Compound & Symmetry & Case & Functional & Remark & Ionisation energy [eV] & measured \\
\hline
CsTl$_{2}$NbTe$_{4}$(001) & I-42m & d$_{slab}$ = 13.5 Å & PBEsol & - & 5.19 & - \\
pyrite-type MgO$_{2}$(110) & - & d$_{slab}$ = 3.4 Å & r2SCAN+D3(BJ)-ATM & - & 6.21 & - \\
LiScSi2O6 & C2/c & (001) surface, 5.0 Å film & r²SCAN & - & 6.40 & - \\
ZrSe$_{2}$ & R-3m & nanosheet, 1-layer & rVV10 & - & 5.74 & ZrSe2 (P-3m1): ionisation energy 6.12 eV (single crystal, (001) face, photoemission) \\
ordered MoS$_{1.5}$Se$_{0.5}$ & Pmc2$_{1}$ & nanosheet, 4 ML & r2SCAN+D3(BJ)-ATM & doubtful & 5.93 & - \\
MgZnTe2 & I-42d & (110) surface, 15.5 Å film & r2SCAN+rVV10 & - & 5.75 & - \\
Cs5CuBi2 & R-3m & (11-20) surface, 6.4 Å film & HSE06 & - & 1.76 & - \\
NaO(110) & Cmce & d$_{slab}$ = 10.7 Å & HSE06 & - & 4.18 & - \\
Cs$_{2}$TlSb(010) & P2$_{1}$/m & d$_{slab}$ = 7.1 Å & MS0 & - & 2.26 & - \\
RbSnInCl$_{6}$(11-20) & P312 & d$_{slab}$ = 14.1 Å & HISS & - & 7.74 & - \\
SrMg2I6 & - & Cl substituting for I (next to 2 Mg and 1 Sr) in a sheet, 1 in 18 & HSE06 & - & 7.18 & - \\
Pb2Sn2HgS5 & Cm & (010) surface, 6.2 Å film & PBEsol & - & 4.56 & - \\
WMoSe$_{2}$Te$_{2}$ & - & neutral tellurium vacancy (VTe) in a sheet, 36-atom supercell & LDA & doubtful & 5.30 & - \\
RaMg$_{2}$S$_{3}$(010) & Immm & d$_{slab}$ = 7.8 Å & r²SCAN & - & 4.67 & - \\
MgTe$_{2}$(010) & Pnnm & d$_{slab}$ = 17.6 Å & LDA & - & 4.91 & - \\
KAuTe$_{2}$(100) & P4/mbm & d$_{slab}$ = 8.0 Å & LDA & - & 5.49 & - \\
ScIn$_{3}$GaN$_{5}$(100) & Imm2 & d$_{slab}$ = 5.2 Å & HSE06 & doubtful: the cells may differ in a second way, such as a distortion that only some of them made, so their differences needn't come from the stated change & 4.79 & - \\
CsIBr2 & R-3m & (11-20) surface, 9.6 Å film & PBEsol & - & 5.72 & - \\
YAsS$_{4}$ & P-1 & nanosheet, 1-layer & rev-vdW-DF2 & - & 6.83 & - \\
MnCoO$_{4}$ & C2/m & nanosheet, 2 ML & HSE06+D3(BJ) & doubtful: this k-mesh is coarse for a metal & 9.44 & - \\
AcAt$_{3}$ & - & film, in (0001) orientation,, approximately 12 Å thick, with I on the outermost At sites & optB86b-vdW & - & 5.64 & - \\
KTbS$_{2}$(11-20) & R-3m & d$_{slab}$ = 8.0 Å & HSE06 & - & 5.13 & - \\
Ga$_{3}$AlSeTe$_{5}$(010) & Cm & d$_{slab}$ = 6.2 Å & GAM & - & 5.09 & - \\
CuC$_{4}$N$_{2}$H$_{4}$Cl$_{2}$ & - & nanosheet & HSEsol & - & 6.72 & - \\